1. TiHfO₄ [I4₁/a, no. 88]: SCAN (remark: doubtful: it includes the strain energy of another functional's geometry) energy of mixing ΔE_mix (reference states: HfO₂ and TiO₂, both in space group P42/nmc) -55.31 meV per atom
2. Al₃NiPtTi [Amm2, no. 38], (010) facet, 7.8 Å thick film: PBE work function φ 4.14 eV
3. NbTaK₂O₆ [P4/mmm, no. 123]: MACE-MPA-0 (machine-learned potential) formation enthalpy -2.70 eV/atom
4. WMoNb₂S₄Se₄ [Pm, no. 6]: r²SCAN+D3(BJ) crystal density 6.291 g/cm^3, nearest-neighbor distance averaged over all atoms 2.458 angstrom, lattice parameter along the a axis 5.755 angstrom, b lattice parameter 3.325 angstrom, cell length c 12.55 angstrom, lattice parameter β (conventional cell) 90.46 °
5. WGeSi [I4mm, no. 107], (110) facet, 9.2 Å thick film: r2SCAN DOS within ~0.2 eV of EF 0.513 states/eV per atom
6. Al₂PAs [R3m, no. 160], (11-20) facet, 9.9 Å thick film: PBE E_surf 0.78 J/m^2
7. GaHf₂Si [Pmn2₁, no. 31]: r2SCAN (remark: doubtful: it includes the strain energy of another functional's geometry) formation enthalpy -0.73 eV/atom
8. PbSO₃ [P2₁/m, no. 11], (010) facet, 8.0 Å thick film: r2SCAN ionisation energy 6.17 eV
9. CsLi2Cl3 [Cmcm], Cd substituting for Li, 1 in 8: AM05 (remark: doubtful: it includes the strain energy of another functional's geometry) substitutional energy 3.46 eV
10. Al₉Ta₂Ti [C2/m, no. 12]: PBEsol formation enthalpy -0.36 eV/atom
11. SnSi₂GeO₈ [Pmmm, no. 47]: LDA (remark: doubtful: it includes the strain energy of another functional's geometry) formation enthalpy -2.39 eV/atom
12. SiO₂ [Pna2₁, no. 33], (100) facet, 10.2 Å thick film: r2SCAN ionisation energy 7.17 eV; vs lab value: SiO2 (amorphous): ionisation energy = 9.4 eV
13. 4H-PbI₂, Cu at the Pb position (Cu(Pb)), 1 out of 8: PBE+D3 (remark: doubtful: it includes the strain energy of another functional's geometry) substitutional energy 2.70 eV
14. ScIn3Al2N6 [P3m1], neutral In vacancy (site 3 of 3), 36-atom cell: PBEsol calculated widest band gap in the vicinity of the Fermi level 0.226 eV, calculated E_gap (HOMO-LUMO) 0.071 eV
15. ZrHfO₃S [Pmm2, no. 25], neutral vacancy on the S sublattice (V(S)), 24-atom supercell: HSE06 calculated widest band gap in the vicinity of the Fermi level 1.857 eV, calculated E_gap (HOMO-LUMO) 1.677 eV
16. In2GaAlO6 [R3], neutral Li interstitial, 40-atom cell: PBE largest displacement of a host atom 0.354 angstrom
17. RuCoWZr₃Si₃ [Pm, no. 6]: PBE crystal density 8.131 g/cm^3, nearest-neighbor distance averaged over all atoms 2.551 angstrom, lattice parameter along the a axis 6.669 angstrom, b lattice parameter 3.617 angstrom, cell length c 6.764 angstrom, lattice parameter β (conventional cell) 118.5 °
18. Cd₂SeTe [P-4m2, no. 115], P at the Te position (P(Te)), (001)-oriented, in-plane biaxial strain of -2.4%, 1 of 8 sites doped: SCAN (remark: doubtful: it includes the strain energy of another functional's geometry) substitutional energy 1.40 eV
19. half-Heusler ScAuSn [F-43m]: PBE (remark: doubtful: it includes the strain energy of another functional's geometry) formation enthalpy -0.76 eV/atom
20. Al₅CuMoW [Cmmm, no. 65], neutral N interstitial defect (Nᵢ), (110) biaxial strain ε = +1.5% (indexed on the ordered crystal's axes), 32 atoms per cell, elemental reference states: rev-vdW-DF2 (remark: doubtful: it includes the strain energy of another functional's geometry) ΔEf 0.22 eV
21. Pt2Ni3 [C2/m], (100) surface, 7.5 Å film: PBEsol work function φ 5.11 eV
22. m-ZrO₂, Y at the Zr position (Y(Zr)), 1 out of 8: SCAN (remark: doubtful: it includes the strain energy of another functional's geometry) substitutional energy 2.64 eV
23. CdO [F-43m, no. 216]: r²SCANh calculated widest band gap in the vicinity of the Fermi level 0.757 eV, calculated E_gap (HOMO-LUMO) 0.757 eV; vs lab value: CdO (phase not stated): band gap = 0.84 eV (low-temperature data where available)
24. InCuSe₂ [P-4m2, no. 115]: PET-MAD-S 1.6 (machine-learned potential) c44 30.23 GPa, Poisson's ratio from the Hill-averaged bulk and shear moduli 0.339, polycrystalline P-wave velocity 3.916 km/s, S-wave velocity of the polycrystalline material 1.933 km/s, Debye temperature (elastic) 222.2 K; vs lab value: InCuSe2 (I-42d): Poisson's ratio = 0.35 (polycrystal, 295 K, from pulse-echo speeds of sound), transverse speed of sound = 1.982 km/s (polycrystal, 295 K, ultrasonic pulse-echo); InCuSe2 (chalcopyrite, I-42d): Debye temperature = 221.9 K; InCuSe2 (diamond-like, I-42d): longitudinal speed of sound = 3.77 km/s (literature experiment)